{"compound": "TaSiC2", "space_group": "P-4m2", "method": "PET-OMAD-S (machine-learned potential)", "elastic constant C44 [GPa]": 75.08, "Poisson's ratio (Hill average)": 0.329, "longitudinal speed of sound in a polycrystal [km/s]": 6.302, "transverse speed of sound in a polycrystal [km/s]": 3.181, "elastic Debye temperature [K]": 461.5}
{"compound": "LiIrGa2", "space_group": "Fm-3m", "system": "at 6 GPa", "method": "PBEsol", "elastic constant C44 [GPa]": 99.84, "Poisson's ratio (Hill average)": 0.373}
{"compound": "BaAgSb", "space_group": "P63/mmc", "method": "PET-OMAD-S (machine-learned potential)", "elastic constant C44 [GPa]": 24.16, "Poisson's ratio (Hill average)": 0.233, "longitudinal speed of sound in a polycrystal [km/s]": 3.378, "transverse speed of sound in a polycrystal [km/s]": 1.992, "elastic Debye temperature [K]": 210.4}
{"compound": "Pt2Cu3", "space_group": "P-3m1", "method": "EAM (force field)", "elastic constant C44 [GPa]": 10.29, "Poisson's ratio (Hill average)": 0.470}
{"compound": "NaCl-type LaS", "method": "r2SCAN", "elastic constant C44 [GPa]": 25.28, "Drude plasma energy (mean over directions) [eV]": 5.830, "resistivity times mean free path, ρλ (mean over directions) [10⁻¹⁶ Ω m²]": 11.28, "Poisson's ratio (Hill average)": 0.284, "longitudinal speed of sound in a polycrystal [km/s]": 5.047, "transverse speed of sound in a polycrystal [km/s]": 2.772}
{"compound": "WC-type ZrS", "space_group": "P-6m2", "method": "PET-OMAD-S (machine-learned potential)", "elastic constant C44 [GPa]": 126.6, "Poisson's ratio (Hill average)": 0.225, "longitudinal speed of sound in a polycrystal [km/s]": 6.713, "transverse speed of sound in a polycrystal [km/s]": 3.999, "elastic Debye temperature [K]": 509.9}
{"compound": "TaZr2TiN4", "space_group": "P4/mmm", "method": "PET-OMat-S (machine-learned potential)", "elastic constant C44 [GPa]": 94.86, "Poisson's ratio (Hill average)": 0.292, "longitudinal speed of sound in a polycrystal [km/s]": 7.117, "transverse speed of sound in a polycrystal [km/s]": 3.856, "elastic Debye temperature [K]": 572.4}
{"compound": "TaV2CN2", "space_group": "P3m1", "method": "PET-MAD-S 1.6 (machine-learned potential)", "elastic constant C44 [GPa]": 192.0, "Poisson's ratio (Hill average)": 0.192, "longitudinal speed of sound in a polycrystal [km/s]": 7.931, "transverse speed of sound in a polycrystal [km/s]": 4.896, "elastic Debye temperature [K]": 758.8}
{"compound": "β-NiAl", "method": "PBEsol", "elastic constant C44 [GPa]": 128.7, "Poisson's ratio (Hill average)": 0.305, "longitudinal speed of sound in a polycrystal [km/s]": 6.759, "transverse speed of sound in a polycrystal [km/s]": 3.582, "elastic Debye temperature [K]": 524.6, "lab value": "C44 112.1 GPa (single crystal), Poisson's ratio 0.313 (298 K)"}
{"compound": "rutile SnO2", "method": "PBEsol", "elastic constant C44 [GPa]": 88.22, "highest zone-centre vibration of the computed cell [cm⁻¹]": 733.4, "Poisson's ratio (Hill average)": 0.301, "lab value": "C44 103.7 GPa (single crystal), Poisson's ratio 0.291 (polycrystal, 293 K)"}
{"compound": "Li2MgPb", "space_group": "Fm-3m", "method": "LDA", "elastic constant C44 [GPa]": 42.75, "Poisson's ratio (Hill average)": 0.245}
{"compound": "TiAl3-type TaGa3", "method": "PET-OMat-S (machine-learned potential)", "elastic constant C44 [GPa]": 66.82, "Poisson's ratio (Hill average)": 0.262, "longitudinal speed of sound in a polycrystal [km/s]": 4.757, "transverse speed of sound in a polycrystal [km/s]": 2.701, "elastic Debye temperature [K]": 354.6}
{"compound": "YGaN2", "space_group": "P3m1", "method": "PET-OMat-S (machine-learned potential)", "elastic constant C44 [GPa]": 27.09, "Poisson's ratio (Hill average)": 0.376, "longitudinal speed of sound in a polycrystal [km/s]": 5.670, "transverse speed of sound in a polycrystal [km/s]": 2.527, "elastic Debye temperature [K]": 343.0}
{"compound": "fluorite-type SrCl2", "space_group": "Fm-3m", "method": "PBEsol", "elastic constant C44 [GPa]": 10.16, "Poisson's ratio (Hill average)": 0.326, "longitudinal speed of sound in a polycrystal [km/s]": 4.267, "transverse speed of sound in a polycrystal [km/s]": 2.170, "elastic Debye temperature [K]": 240.0, "lab value": "C44 9.72 GPa, Poisson's ratio 0.327 (fluorite, single crystal, 298 K, isotropic Hill average from single-crystal elastic constants, Brillouin scattering), longitudinal speed of sound 4.152 km/s (fluorite, single crystal, 300 K, isotropic Hill average from single-crystal elastic constants, ultrasonic pulse), transverse speed of sound 2.173 km/s (fluorite, single crystal, 298 K, isotropic Hill average from single-crystal elastic constants, Brillouin scattering), Debye temperature 224 K (fluorite, calorimetric, from low-temperature specific heat)"}
{"compound": "InGaN2", "space_group": "R3m", "method": "PET-OMAD-S (machine-learned potential)", "elastic constant C44 [GPa]": 57.32, "Poisson's ratio (Hill average)": 0.301, "Vickers hardness (empirical estimate) [GPa]": 10.24, "longitudinal speed of sound in a polycrystal [km/s]": 6.029, "transverse speed of sound in a polycrystal [km/s]": 3.214, "elastic Debye temperature [K]": 449.7}
{"compound": "CuAlTe2", "space_group": "I-42d", "method": "PBEsol", "elastic constant C44 [GPa]": 34.13, "highest zone-centre vibration of the computed cell [cm⁻¹]": 315.4, "Poisson's ratio (Hill average)": 0.308, "longitudinal speed of sound in a polycrystal [km/s]": 4.142, "transverse speed of sound in a polycrystal [km/s]": 2.180, "elastic Debye temperature [K]": 242.2, "lab value": "Debye temperature 303 K (chalcopyrite)"}